Computed values

[HSE06] monoclinic ordered Mg0.5Zn0.5O [#6], neutral missing Zn atom (site 2 of 3), 24-atom cell: theoretical largest spacing between adjacent energy levels near the Fermi level = 2.069 eV, theoretical HOMO-LUMO gap = 0.652 eV, total spin moment m_s of the cell = 2 Bohr magnetons, maximum local spin moment = 0.527 Bohr magnetons [expt.: Mg0.5Zn0.5O (alloy, P63mc): band gap = 4.5 eV (film)]
[HSE06] Pb2MgSeTe2 [P3m1]: theoretical largest spacing between adjacent energy levels near the Fermi level = 0.781 eV, theoretical HOMO-LUMO gap = 0.781 eV
[HSEsol] trigonal ordered MoSe0.5Te1.5 [#156], Bi incorporated on the Te sublattice (site 6 of 6), 1 in 18: theoretical largest spacing between adjacent energy levels near the Fermi level = 0.406 eV, theoretical HOMO-LUMO gap = 0.000 eV, maximum local spin moment = 0.168 Bohr magnetons
[B3LYP] Al4P3As [Amm2], Hg substituting for Al (next to 1 As and 3 P), 1 in 16: theoretical largest spacing between adjacent energy levels near the Fermi level = 1.850 eV, theoretical HOMO-LUMO gap = 0.000 eV
[r2SCAN] monoclinic ordered Sc0.625Al0.375N [#12]: theoretical largest spacing between adjacent energy levels near the Fermi level = 0.893 eV, theoretical HOMO-LUMO gap = 0.893 eV
[HSE03] tetragonal SiGe2N4 [#122]: theoretical largest spacing between adjacent energy levels near the Fermi level = 3.943 eV, theoretical HOMO-LUMO gap = 3.943 eV
[PBEsol] trigonal HgCd5S6 [#156], neutral missing Cd atom (site 3 of 5), 36-atom cell: theoretical largest spacing between adjacent energy levels near the Fermi level = 0.648 eV, theoretical HOMO-LUMO gap = 0.000 eV
[r2SCAN] orthorhombic ordered Hf0.75Zr0.25O2 [#38]: theoretical largest spacing between adjacent energy levels near the Fermi level = 4.930 eV, theoretical HOMO-LUMO gap = 4.930 eV
[HSE06] Ge3Si3N8 [Pm], neutral Si vacancy (site 1 of 3), 28-atom cell: theoretical largest spacing between adjacent energy levels near the Fermi level = 1.679 eV, theoretical HOMO-LUMO gap = 1.111 eV, total spin moment m_s of the cell = 4 Bohr magnetons, maximum local spin moment = 0.627 Bohr magnetons
[PBEsol] hexagonal YH3O3 [#173]: theoretical largest spacing between adjacent energy levels near the Fermi level = 3.998 eV, theoretical HOMO-LUMO gap = 3.998 eV
[HSE03] ScInN2 [Pm], neutral Sc vacancy (site 2 of 3), 24-atom cell: theoretical largest spacing between adjacent energy levels near the Fermi level = 1.138 eV, theoretical HOMO-LUMO gap = 0.000 eV, total spin moment m_s of the cell = 2.999 Bohr magnetons, maximum local spin moment = 0.366 Bohr magnetons
[PBE] Li2NaAgS2 [P-4m2], Mg substituting for Li (site 2 of 2), 1 in 8: theoretical largest spacing between adjacent energy levels near the Fermi level = 1.176 eV, theoretical HOMO-LUMO gap = 0.000 eV
[HSE06] hexagonal WSTe [#187], under -1.2% of biaxial strain in the (0001) plane: theoretical largest spacing between adjacent energy levels near the Fermi level = 0.207 eV, theoretical HOMO-LUMO gap = 0.207 eV
[r2SCAN] trigonal HfSiC2 [#156], P incorporated on the C sublattice (site 3 of 6), 16.7% P (remark: doubtful): theoretical largest spacing between adjacent energy levels near the Fermi level = 0.620 eV
[LAK] orthorhombic Sb2SSeI2 [#31]: theoretical largest spacing between adjacent energy levels near the Fermi level = 1.915 eV, theoretical HOMO-LUMO gap = 1.915 eV
[PBEsol] orthorhombic YAlO3 (yttrium orthoaluminate) [#74]: theoretical largest spacing between adjacent energy levels near the Fermi level = 4.369 eV, theoretical HOMO-LUMO gap = 4.369 eV